Task: estimate the HSE06 hybrid DFT result for Ti2MoAl [P4/mmm].
Answer: volume 15.9 Å³/atom

Q: What does GW (G₀W₀@HSE06) give for sulvanite-type Cu3NbS4?
A: The calculated band gap is 2.90 eV.

Q: What does MACE-MPA-0 (machine-learned potential) give for orthorhombic Ni2CuAl6 [Immm]?
A: The energy of formation is -0.37 eV/atom.

Q: What does r2SCAN meta-GGA give for Hg3Zn2S5 [I-4m2] (+1% uniaxial strain along [001], other dimensions held)?
A: The calculated band gap is 0.58 eV.

Q: What does DFT (PBEsol) give for orthorhombic Cr4Cu2CN [Pmm2] (under uniaxial strain of +0.75% in the [001] direction) (remark: doubtful)?
A: The density of states within about 0.2 eV of the Fermi level is 0.738 states/eV per atom, the spin polarisation near the Fermi level is -1.86 %, the largest spin moment on one atom is 0.733 μB, the energy relative to the unstrained cell is 0.698 meV/atom and the uniaxial stress, positive in tension is 2.792 GPa.

Task: estimate the SevenNet-0 (machine-learned potential) result for monoclinic Sc4GeSe3 [P2/c].
Answer: energy of formation -1.49 eV/atom

Task: estimate the DFT (PBEsol) result for monoclinic ordered In0.5Ga1.5O3 [Cm].
Answer: energy of formation -1.81 eV/atom

Q: What does r2SCAN meta-GGA give for orthorhombic Mn4Co2PdNi [Amm2]?
A: The net moment is 2.29 μB/atom.

Q: What does DFT-LDA give for PtCoCu6 [P4/mmm] (+2.4% biaxial strain in the (001) plane, other dimensions held)?
A: The net moment is 0.18 μB/atom.

Task: estimate the BLYP result for rhombohedral BaSiO3 [R-3m].
Answer: elastic constant C33 352.1 GPa, elastic constant C44 61.01 GPa, Poisson's ratio (Hill average) 0.231, longitudinal speed of sound in a polycrystal 6.472 km/s, transverse speed of sound in a polycrystal 3.830 km/s and elastic Debye temperature 541.0 K

Q: What does MACE-MPA-0 (machine-learned potential) give for tetragonal CuNiPt6 [I4/mmm]?
A: The elastic constant C44 is 86.00 GPa, the Poisson's ratio (Hill average) is 0.362, the longitudinal speed of sound in a polycrystal is 4.216 km/s, the transverse speed of sound in a polycrystal is 1.960 km/s and the elastic Debye temperature is 268.5 K.

Q: What does HSEsol give for tetragonal UIr2Ge2 [I4/mmm] ((001) plane strained biaxially by +3%, remaining dimensions unchanged) (remark: not the ground state)?
A: The net moment is 0.44 μB/atom.

Q: What does HSE06 hybrid DFT give for tetragonal Ca3PBrCl2 [P4/mmm]?
A: The calculated smallest direct gap is 2.664 eV, the shear modulus (Hill average) is 27.54 GPa, the Young's modulus (Hill average) is 67.45 GPa, the elastic constant C11 is 91.96 GPa, the elastic constant C12 is 13.12 GPa and the elastic constant C13 is 14.75 GPa.

Q: What does HSE06 hybrid DFT give for rhombohedral PbZrO3 [R-3c]?
A: The volume is 14.1 Å³/atom.
As measured, PbZrO3 (Pbam) has a volume of 14.27 Å³/atom (100 K, diffraction).

Task: estimate the GW (G₀W₀@PBE) result for BaTi4O9 [Pmmn].
Answer: calculated band gap 4.58 eV
In the lab, it shows a band gap of 3.7 eV.

Task: estimate the DFT (PBEsol) result for Pt4Ag3Sn [I4/mmm] (-1.2% biaxial strain in the (110) plane).
Answer: energy relative to the unstrained cell 3.682 meV/atom and mean in-plane stress, positive in tension -3.067 GPa

Task: estimate the DFT (PBEsol) result for rhombohedral Pd3NiSn2Sb6 [R-3] (at the lattice parameters of Pd3AuSn2Sb6).
Answer: density of states within about 0.4 eV of the Fermi level 0.454 states/eV per atom

Q: What does MACE-MPA-0 (machine-learned potential) give for trigonal Sc3Ag2Cu [P-3m1]?
A: The bulk modulus is 73 GPa.

Task: estimate the BEEF-vdW result for monoclinic Sr2RuFeO6 [C2/m] (under uniaxial strain of -0.5% in the [100] direction).
Answer: density of states within about 0.2 eV of the Fermi level 0.535 states/eV per atom and spin polarisation near the Fermi level 56.50 %

Task: estimate the QSGW result for hexagonal BaLiBi [P63/mmc] (+1.8% shear deformation between [0001] and [1-100]).
Answer: calculated band gap 1.13 eV

Q: What does M05 give for MgGa2O4 [Pnma] (+3.38% shear strain between [100] and [010])?
A: The calculated band gap is 5.73 eV.

Task: estimate the LAK result for monoclinic MgBi2O4 [C2/m] (at 3 GPa).
Answer: hole mass (harmonic mean over directions) 0.928 m_e

Q: What does DFT-LDA give for cubic CaTiS3 [Pm-3m]?
A: The energy of formation is -1.62 eV/atom.

Task: estimate the M05 result for rhombohedral Al3B2Sb3As2 [R3m] (remark: doubtful: the k-mesh, or the interpolation on it, may be too coarse).
Answer: calculated smallest direct gap 0.828 eV

Task: estimate the DFT-LDA result for tetragonal Ti2MoPt [P4/mmm].
Answer: energy of formation -0.64 eV/atom

Q: What does PBEsol+D3 give for hexagonal RbBeSb [P63/mmc]?
A: The lowest optical phonon at the zone centre (negative if imaginary) is 44.07 cm⁻¹.

Task: estimate the PBEsol+DMFT result for orthorhombic Mo2TiVSe8 [Pmm2].
Answer: largest lasting moment of a d shell in the paramagnet 0.413 μB, largest instantaneous moment of a d shell 1.855 μB and mass enhancement of the quasiparticles 1.246

Task: estimate the r2SCAN meta-GGA result for tetragonal Re2Ir3Zn [P4/mmm].
Answer: volume 14.2 Å³/atom

Q: What does HSE06 hybrid DFT give for tetragonal Pt2CoAl3 [P4/mmm]?
A: The density of states within about 0.2 eV of the Fermi level is 0.215 states/eV per atom.

Q: What does PET-OMAD-S (machine-learned potential) give for tetragonal CdAl2Te4 [P-42m]?
A: The elastic constant C44 is 17.98 GPa, the Poisson's ratio (Hill average) is 0.290, the longitudinal speed of sound in a polycrystal is 3.205 km/s, the transverse speed of sound in a polycrystal is 1.742 km/s and the elastic Debye temperature is 182.9 K.

Task: estimate the HSE06 hybrid DFT result for orthorhombic MnPt4Cu3 [Pmmm].
Answer: net moment 0.59 μB/atom

Task: estimate the SCAN result for cubic ordered Ge0.875Sn0.125 [P-43m].
Answer: density of states within about 0.2 eV of the Fermi level 0.026 states/eV per atom